Calculated properties

rhombohedral KTlI2 (11-20) (R-3m) (film 4.9 angstroms in thickness) was studied in HSE06 hybrid DFT, where its ionization potential equals 6.0 eV.
Mg substituting for Ca (site 1 of 2) in Ca2Al3Si4 (P21) (1 in 8) was studied in DFT-LDA (remark: doubtful: it includes the strain energy of another functional's geometry), where its substitution energy equals 1.5 eV.
tetragonal Sc3Rh2Pt (110) (P4/mmm) (film 9.1 angstroms in thickness) was studied in DFT (PBEsol), where its work function Φ equals 4.0 eV.
Within HSE06 hybrid DFT, tetragonal HfNiGe2 (100) (P4/nmm) (film 3.8 angstroms in thickness) (remark: doubtful) is found to have a density of electronic states g(E) within roughly 0.2 eV on either side of the Fermi level of 0.626 states/eV per atom.
Within DFT-LDA, monoclinic Mn2GeBr6 (C2/m) is found to have a largest single-site spin moment (m_max) of 4.762 μB.
Within r2SCAN+rVV10, Hg substituting for Au in KAuSe (Cmcm) (1 in 8) is found to have a total spin moment m_s of the cell of 1 μB and a largest single-site spin moment (m_max) of 0.209 μB.
Within HSE06 hybrid DFT, orthorhombic Co2Pt2NiAl5 (Amm2) is found to have a density of electronic states g(E) within roughly 0.4 eV on either side of the Fermi level of 0.197 states/eV per atom, a spin polarisation in the vicinity of the Fermi level of 14.48 % and a largest single-site spin moment (m_max) of 1.399 μB.
Within EAM (force field), tetragonal Pt2Pd3Cu (101) (P4/mmm) (film 10.7 angstroms in thickness) is found to have a surface energy σ of 2.1 J/m2.
Within r2SCAN meta-GGA, tetragonal Rh2CuAl3 (101) (P4/mmm) (film 11.2 angstroms in thickness) is found to have a surface energy σ of 2.4 J/m2.
trigonal Hf2NiCu3Ga2 (11-20) (P3m1) (film 4.1 angstroms in thickness) was studied in HSE06 hybrid DFT, where its calculated bandgap energy equals 0.0 eV.
LaCo2As2 (I4/mmm) was studied in DFT (PBEsol), where its net magnetization equals 0.3 μ_B/atom. Experiment gives LaCo2As2 (I4/mmm) a net moment of 0.176 μB/atom (with 1.98 Co atoms per formula unit, at 10 K, from the magnetisation in a field, on a polycrystal).
tetragonal Rb2NbO3F (I4mm) was studied in SevenNet-0 (machine-learned potential) (remark: without LO-TO splitting), where its top zone-centre optical mode equals 782 cm⁻¹.
tetragonal InSnBi (100) (I4mm) (film 9.0 angstroms in thickness) was studied in DFT (PBEsol) (remark: doubtful), where its density of electronic states g(E) within roughly 0.2 eV on either side of the Fermi level equals 0.503 states/eV per atom.
Within DFT-LDA, a neutral H interstitial (H(i)) in pyrite-type PtP2 (Pa-3) (24-site supercell, μ_P at the P-rich limit) (remark: doubtful: it includes the strain energy of another functional's geometry) is found to have a defect formation energy of 1.6 eV.
Neutral Ge on the Al site (GeAl) in triclinic Sr2AlGeAs (P-1) (30-atom supercell, referenced to the pure elements) was studied in r2SCAN meta-GGA, where its defect formation energy equals 0.6 eV.
Within DFT (PBEsol), Ca replacing Mg (CaMg) (site 2 of 3) in monoclinic ordered Mg0.625Zn0.375O (P2/m) (sublattice concentration 1/10) is found to have a substitution energy of 0.1 eV.
Within DFT-LDA, a neutral Ga vacancy (VGa) in tetragonal InGaAl2N4 (I-42m) (32-atom supercell, referenced to the pure elements) (remark: doubtful: it includes the strain energy of another functional's geometry) is found to have a defect formation energy of 7.7 eV.
Within DFT (PBEsol), hexagonal Ca2Pd6Sb3 (10-10) (P-62m) (film 19.7 angstroms in thickness) (remark: doubtful) is found to have a density of electronic states g(E) within roughly 0.2 eV on either side of the Fermi level of 0.388 states/eV per atom.
MnFe3 (P63/mmc) was studied in MEAM (force field), where its G_H equals 44.56 GPa, its VRH Young's modulus equals 122.3 GPa, its elastic constant C11 equals 226.9 GPa, its elastic constant C12 equals 144.5 GPa, its elastic constant C13 equals 114.8 GPa and its elastic constant C33 equals 239.2 GPa.
Zr replacing Sn (ZrSn) in rhombohedral RaB2SnO6 (R-3) (sublattice concentration 1/7) was studied in TASK, where its calculated widest DOS gap near the Fermi level E_F equals 5.570 eV and its calculated energy gap between occupied and unoccupied states equals 5.570 eV.
A (11-20) film of BaMgAu2 (approximately 14 Å thick, indexed in the ordered unit cell, with Ag on the outermost Au sites) was studied in HSE06 hybrid DFT, where its work function Φ equals 3.1 eV.
Within HSE06 hybrid DFT, ε-FeSi (P2_13) is found to have a calculated minimum vertical band gap of 1.529 eV. Measurements on it find a smallest direct gap of 0.07 eV (cubic FeSi (B20), single crystal, 7 K, spectroscopic ellipsometry).
Within HISS, monoclinic Rb3LuF6 (010) (C2/m) (film 9.9 angstroms in thickness) is found to have a calculated minimum vertical band gap of 8.004 eV.
Within r2SCAN meta-GGA, hexagonal LaHfAu2Ga2 (11-20) (P-6m2) (film 4.4 angstroms in thickness) is found to have a work function Φ of 4.2 eV.